DFT results

formula & symmetry & system & functional & remark & result & observed \\
\hline
Ag$_2$Cu$_2$TeO$_6$ & C2/m & - & PBEsol+U & - & largest spin moment on one atom 0.719 μB & - \\
VSnS$_4$ & P3m1 & under biaxial strain of -2.25% in the (0001) plane, other dimensions fixed & PBE+D3(BJ) & - & largest spin moment on one atom 1.045 μB; energy relative to the unstrained cell 12.12 meV/atom; mean in-plane stress, positive in tension -4.346 GPa & - \\
LaGdO$_2$S & P3m1 & +3% uniaxial deformation along [11$\bar{2}$0] & PBE & - & largest spin moment on one atom 6.773 μB; energy relative to the unstrained cell 5.982 meV/atom; uniaxial stress, positive in tension 3.529 GPa & - \\
NbMnCo & Amm2 & - & PBE & - & largest spin moment on one atom 1.700 μB & - \\
Ni$_4$TiSiO$_8$ & F$\bar{4}$3m & +1.6% uniaxial deformation along [001] & PBEsol & - & largest spin moment on one atom 1.514 μB; energy relative to the unstrained cell 1.528 meV/atom; uniaxial stress, positive in tension 3.161 GPa & - \\
MnSe & R$\bar{3}$m & (0001) in-plane biaxial strain of +1% & HSE06 & - & largest spin moment on one atom 4.466 μB & - \\
MnAl & Pm$\bar{3}$m & - & HSEsol & - & largest spin moment on one atom 3.497 μB & MnAl (τ, P4/mmm): ordered moment = 1.94 μB (for Mn) \\
Mg$_2$NiAs$_2$O$_8$ & P2$_1$/c & - & PBE+U & - & largest spin moment on one atom 1.820 μB & - \\
Mo$_4$GaTe$_8$ & F$\bar{4}$3m & (001) in-plane biaxial strain of -1% & PBE & - & largest spin moment on one atom 0.186 μB; energy relative to the unstrained cell 2.192 meV/atom; mean in-plane stress, positive in tension -1.319 GPa & - \\
rhodochrosite (MnCO3) & R-3c & - & PBE & - & largest spin moment on one atom 4.201 μB & ordered moment = 5 μB (calcite, for Mn) \\
KFeZr$_2$O$_6$ & Amm2 & - & PBEsol & not the ground state & largest spin moment on one atom 3.503 μB & - \\
MgFe$_6$GaGe$_5$ & P$\bar{6}$m2 & - & PBE & - & largest spin moment on one atom 1.630 μB & - \\
juangodoyite (Na2CuC2O6) & P21/c & - & PBE+U+D3(BJ) & - & largest spin moment on one atom 0.651 μB & - \\
MgNiGe & Pnma & - & PBE & - & largest spin moment on one atom 0.000 μB & - \\
Sr$_2$Mn$_2$O$_5$ & Pbam & - & r2SCAN & not the ground state & largest spin moment on one atom 3.638 μB & ordered moment = 3.44 μB (for Mn, 20 K, neutron powder diffraction) \\
NaFeO$_2$ & C2/m & uniaxial [001] strain of +2%, laterally clamped & r2SCAN & - & largest spin moment on one atom 4.075 μB & unstrained NaFeO2 (β, Pna21): ordered moment = 4.2 μB (for Fe, 290 K) \\
Pb$_2$FeSi$_2$O$_7$ & P$\bar{4}$2$_1$m & - & PBE+U & - & largest spin moment on one atom 3.730 μB & - \\
CuV$_2$Se$_4$ & Fd$\bar{3}$m & constrained to the CuCr$_2$Se$_4$ lattice & HSE03 & - & largest spin moment on one atom 1.583 μB & - \\
Sr$_2$TaVO$_7$ & Cmcm & - & r2SCAN & - & largest spin moment on one atom 0.000 μB & - \\
CuH$_4$CoO$_4$ & P$\bar{1}$ & - & HSE06 & - & largest spin moment on one atom 2.740 μB & - \\
Li$_2$MnV$_3$O$_8$ & R3m & - & HSE06 & - & largest spin moment on one atom 4.438 μB & - \\
ScVC$_2$ & P6$_3$/mmc & - & PBE & - & largest spin moment on one atom 0.000 μB & - \\
La$_4$AgCoO$_8$ & Cmmm & - & PBE+U & - & largest spin moment on one atom 2.150 μB & - \\
BaBVO$_5$ & P3$_2$21 & - & r2SCAN & - & largest spin moment on one atom 0.000 μB & - \\